Computed values

MgLi2SiS4 (Pmn21) / PET-OMat-S (machine-learned potential) (remark: without LO-TO splitting) / highest zone-center phonon frequency: 518 cm-1
rhombohedral WCu (R-3m, #166) / LDA (VWN) / density of states within about 0.2 eV of the Fermi level: 0.616 states/eV per atom / mean Fermi velocity: 5.694 10⁵ m/s
ZrSe2, 2D sheet / PW91 / ionization energy: 5.7 eV
tetragonal perovskite BaTiO3, cell parameters taken from PbTiO3 / DFT-PBEsol (remark: without LO-TO splitting) / highest zone-center phonon frequency: 563 cm-1; vs measured: unstrained BaTiO3 (tetragonal perovskite, P4mm): highest zone-centre phonon 520 cm⁻¹ (powder, 300 K, Raman spectroscopy)
AlNO4 (P3221) / SevenNet-l3i5 (machine-learned potential) / shear modulus (Hill average): 37.01 GPa / Young's modulus (Hill average): 94.87 GPa / elastic constant C11: 102.1 GPa / elastic constant C12: 47.86 GPa / elastic constant C13: 51.42 GPa / elastic constant C33: 161.4 GPa
rhombohedral Sc2PtPdBi2 (R3m, #160) / DFT-PBE / volume: 23 Å³/atom
tetragonal Mn6PtNiN2 (P4/mmm, #123) / DFT-PBE / formation energy: -0.1 eV/atom
alpha-NaAlO2 (R-3m), -1.2% biaxial strain in the (0001) plane / DFT-PBE (remark: doubtful) / hole mass (harmonic mean over directions): 1.043 m_e
cubic CaTiO3 (Pm-3m, #221) / DFT-PBE / mean electron effective mass: 0.56 m_e
rhombohedral K2BiSbO6 (R3, #146) / DFT-PBE / volume: 17 Å³/atom
trigonal Cd5ZnS5Se (P31m, #157) / Stillinger-Weber (force field) (remark: without LO-TO splitting) / highest zone-center phonon frequency: 418 cm-1
cinnabar (HgS) / rev-vdW-DF2 / elastic constant C44: 18.37 GPa / Poisson's ratio (Hill average): 0.249; vs measured: C44 21.4 GPa (cinnabar, single crystal)
monoclinic ordered PbS0.25Se0.5Te0.25 (Pm, #6) / rev-vdW-DF2 / hole mass (harmonic mean over directions): 0.234 m_e
ZrCoP (P-62m) / SevenNet-l3i5 (machine-learned potential) (remark: without LO-TO splitting) / highest zone-center phonon frequency: 323 cm-1
tetragonal NaAgBr2 (P4/mmm, #123) / DFT-r2SCAN / hole mass (harmonic mean over directions): 0.601 m_e
tetragonal PbBr2 (P42/mnm, #136) / DFT-r2SCAN / volume: 39 Å³/atom; vs measured: PbBr2 (Pnma): volume 30.34 Å³/atom (diffraction)
wurtzite InSb (P63mc) / PET-OMAD-S (machine-learned potential) (remark: without LO-TO splitting) / highest zone-center phonon frequency: 174 cm-1; vs measured: InSb (zincblende, F-43m): highest zone-centre phonon 179.6 cm⁻¹ (300 K, polarized micro-Raman)
tetragonal CoRh (P4/mmm, #123) / RPBE / net magnetic moment: 0.9 μB/atom
rhombohedral ordered In0.8Ga0.2Sb (R3m, #160), +1% [11-20] uniaxial strain / DFT-PBE / volume: 35 Å³/atom
VSnTe4, 2D sheet / DFT-PBEsol / work function: 4.9 eV
orthorhombic In3P2As (Imm2, #44) / GFN1-xTB (tight binding) / volume: 27 Å³/atom
gamma-Si3N4 (Fd-3m, #227), biaxial ε∥ = +0.8%, (001) plane / PET-OMat-S (machine-learned potential) / energy relative to the unstrained cell: 1.898 meV/atom / mean in-plane stress, positive in tension: 4.433 GPa
cubic MnPtNi6 (Fm-3m, #225) / DFT-PBEsol / formation energy: -0.1 eV/atom
rhombohedral InGaNSb (R3m, #160) / PW91 (remark: without LO-TO splitting) / highest zone-center phonon frequency: 511 cm-1